Simulation summary

Q: What does PBEsol give for Co₃Ni₂ in C2/m, monoclinic?
A: The heat of formation is 0.00 eV per atom.

Task: estimate the LDA result for Cs₂TiPCl in P6̄m2, hexagonal (remark: doubtful: it includes the strain energy of another functional's geometry).
Answer: heat of formation -0.82 eV per atom

Task: estimate the AM05 result for LaFeAl₂O₆ in Fm3̄m, cubic (remark: not the ground state; doubtful: it includes the strain energy of another functional's geometry).
Answer: heat of formation -2.42 eV per atom

Q: What does MACE-MPA-0 (machine-learned potential) give for Nb2BO in R-3m?
A: The heat of formation is -1.16 eV per atom.

Q: What does PBE+U give for Gd₂Co₂Pb in P4/mbm, tetragonal?
A: The heat of formation is -0.20 eV per atom.

Task: estimate the SevenNet-l3i5 (machine-learned potential) result for Pb₂HfNbO₆ in P4mm, tetragonal.
Answer: heat of formation -2.22 eV per atom

Q: What does PBEsol give for Na2Cu2SeTe in P4mm (remark: doubtful: it includes the strain energy of another functional's geometry)?
A: The heat of formation is -0.49 eV per atom.

Task: estimate the PBEsol+D3(BJ) result for ilmenite-type zinc tin trioxide in R3̄, rhombohedral.
Answer: heat of formation -1.75 eV per atom

Task: estimate the PET-OMat-S (machine-learned potential) result for YCrGe₃ in P6₃/mmc, hexagonal.
Answer: heat of formation -0.34 eV per atom

Q: What does MS2 give for Pb2SSe in P3m1 (remark: doubtful: it includes the strain energy of another functional's geometry)?
A: The heat of formation is -0.38 eV per atom.

Task: estimate the LDA result for 3R-tungsten(IV) sulfide in R3m, rhombohedral (remark: doubtful: it includes the strain energy of another functional's geometry).
Answer: heat of formation -0.99 eV per atom
In experiments on WS2 (hexagonal, P63/mmc), the formation enthalpy is -259.4 kJ/mol (298 K).

Task: estimate the PET-MAD-S 1.6 (machine-learned potential) result for PbCdSSe in P3m1, trigonal.
Answer: heat of formation -0.65 eV per atom

Q: What does LAK give for cubic dititanium carbide (remark: doubtful: it includes the strain energy of another functional's geometry)?
A: The heat of formation is -0.69 eV per atom.

Task: estimate the SevenNet-0 (machine-learned potential) result for LaTiO₂Te in P4/mmm, tetragonal.
Answer: heat of formation -1.87 eV per atom

Q: What does PBEsol give for B2 CuTi?
A: The heat of formation is -0.06 eV per atom.
As measured, CuTi (P4/nmm) has a formation enthalpy of -0.0995 eV/atom (powder, high-temperature calorimetry).

Q: What does LDA give for B4N3P in Pmm2 (remark: doubtful: it includes the strain energy of another functional's geometry)?
A: The heat of formation is -0.68 eV per atom.

Q: What does MACE-MPA-0 (machine-learned potential) give for ScB₂P₃ in Cmcm, orthorhombic (remark: doubtful: it includes the strain energy of another functional's geometry)?
A: The heat of formation is -0.26 eV per atom.

Q: What does PBE give for ordered InGa₀.₅Al₀.₅O₃ in Cm, monoclinic?
A: The heat of formation is -1.87 eV per atom.

Q: What does PBE give for Ti2Ni2GaP in R3m?
A: The heat of formation is -0.71 eV per atom.

Q: What does PET-OMAD-S (machine-learned potential) give for ordered Ta₀.₈Nb₀.₂C in C2/m, monoclinic?
A: The heat of formation is -0.68 eV per atom.

Q: What does PET-OMat-S (machine-learned potential) give for Cr₃PbP in P4̄2₁m, tetragonal?
A: The heat of formation is 0.34 eV per atom.

Task: estimate the PBE+D3(BJ) result for InBP₂ in P3m1, trigonal.
Answer: heat of formation 0.25 eV per atom

Task: estimate the r²SCAN result for VRuN in I4̄m2, tetragonal.
Answer: heat of formation -0.40 eV per atom

Q: What does PBEsol give for ScNbSi₄ in I4/mmm, tetragonal?
A: The heat of formation is -0.25 eV per atom.